{"compound": "RbKAuSb", "space_group": "P21/m", "system": "neutral vacancy on the K sublattice, 32-atom simulation cell", "method": "MS-PBEl", "total spin moment per cell [Bohr magnetons]": 0.999, "maximum spin magnetic moment on a single atom [Bohr magnetons]": 0.077}
{"compound": "(010) CdZn4Te5 surface", "space_group": "Cm", "system": "6.5 Å slab", "method": "HSE06", "VBM depth below vacuum [eV]": 5.75}
{"compound": "La6SnP2Se3", "space_group": "P-1", "system": "neutral interstitial Se, 36-atom host supercell, chemical potentials taken from the elemental phases", "method": "AM05", "remark": "doubtful: it includes the strain energy of another functional's geometry", "ΔE_f [eV]": -0.40}
{"compound": "rock-salt InAs", "space_group": "Fm-3m", "system": "Ta substituting for In, 1 in 16", "method": "r2SCAN+D3(BJ)+SOC", "remark": "doubtful: it includes the strain energy of another functional's geometry", "substitution energy E_sub [eV]": -0.06}
{"compound": "LiH2N", "space_group": "C2/c", "system": "isolated sheet, 2-layer", "method": "LDA", "m_e* [m_e]": 0.58}
{"compound": "Mo", "space_group": "Im-3m", "method": "SevenNet-0 (machine-learned potential)", "cell volume per atom [Å3/atom]": 15.9, "experiment": "volume = 15.59 Å³/atom (diffraction)"}
{"compound": "TiNi8", "space_group": "I4/mmm", "method": "PBEsol", "total magnetic moment per atom [Bohr magnetons per atom]": 0.22}
{"compound": "Pb3Sn2S2Se3", "space_group": "R3m", "system": "(11-20) surface, 4.2 Å film", "method": "HSE06", "surface energy [J/m²]": 0.12}
{"compound": "(100) HfCoSi3 surface", "space_group": "Cmmm", "system": "5.7 Å slab", "method": "vdW-DF-cx", "remark": "doubtful: it includes the strain energy of another functional's geometry", "surface energy [J/m²]": 2.19}
{"compound": "Mn3ZnF8", "space_group": "C222", "system": "neutral vacancy on the F sublattice (site 2 of 3), 36-atom simulation cell", "method": "r2SCAN+rVV10", "remark": "not the ground state", "total spin moment per cell [Bohr magnetons]": 44, "maximum spin magnetic moment on a single atom [Bohr magnetons]": 4.444}
{"compound": "(100) CaRh2Ge2 surface", "space_group": "I4/mmm", "system": "8.2 Å slab", "method": "PBEsol", "surface energy [J/m²]": 1.59}
{"compound": "ZrNiGe", "space_group": "P4/nmm", "method": "PBEsol", "cell volume per atom [Å3/atom]": 15.5}
{"compound": "Bi3Se3O", "space_group": "P63/m", "system": "neutral vacancy on the Se sublattice, 28-atom host supercell, chemical potentials taken from the elemental phases", "method": "PBEsol", "remark": "doubtful", "ΔE_f [eV]": 1.49}
{"compound": "(001) Ta6W5Al surface", "space_group": "Immm", "system": "13.6 Å slab", "method": "PBEsol", "density of states within about 0.2 eV of the Fermi energy [states/eV per atom]": 0.747}
{"compound": "TaSnSSe3", "space_group": "Pm", "system": "sheet, 1 layer", "method": "LDA", "remark": "doubtful", "E_vac − E_F [eV]": 5.46}
{"compound": "AuAsTe4", "space_group": "C2/m", "system": "(010) surface, 6.3 Å film", "method": "r2SCAN", "EA [eV]": 4.96}
{"compound": "Ca4LaSe5", "system": "(001) surface slab, film thickness ~15 Å, {100}-oriented with respect to the parent cubic axes, Mg in place of the outermost Ca", "method": "PBEsol", "density of states within about 0.2 eV of the Fermi energy [states/eV per atom]": 0.217}
{"compound": "(110) Ti2TaBi surface", "space_group": "P4/mmm", "system": "9.8 Å slab", "method": "PBEsol", "density of states within about 0.2 eV of the Fermi energy [states/eV per atom]": 0.953}
{"compound": "AgSbS2 (silver antimony sulfide)", "space_group": "Pnma", "system": "(100) slab, 15.4 Å slab", "method": "HSE06", "surface energy [J/m²]": 0.33}
{"compound": "WAlO4", "space_group": "C2/m", "system": "Re-on-W substitution, 1/6 substitution", "method": "AK13", "theoretical largest eigenvalue gap in the neighborhood of the Fermi level [eV]": 0.824, "theoretical ε(lowest unoccupied) − ε(highest occupied) [eV]": 0.824}
{"compound": "LaIrAuAl5", "space_group": "Imm2", "system": "neutral Ir vacancy, 32-atom cell, from the pure elements", "method": "r2SCAN", "ΔE_f [eV]": 3.25}
{"compound": "Ba2CuO4", "space_group": "I4/mmm", "system": "Co-on-Cu substitution, 1/5 substitution", "method": "r2SCAN", "substitution energy E_sub [eV]": -2.19}
{"compound": "Sr4Mg3Zn2", "space_group": "C2/m", "method": "PBEsol", "ΔH_f [eV per atom]": -0.08}
{"compound": "CaPtP", "space_group": "P-3m1", "system": "neutral vacancy on the P sublattice, 54-atom host supercell, chemical potentials taken from the elemental phases", "method": "r2SCAN+SOC", "remark": "doubtful: it includes the strain energy of another functional's geometry", "ΔE_f [eV]": 3.50}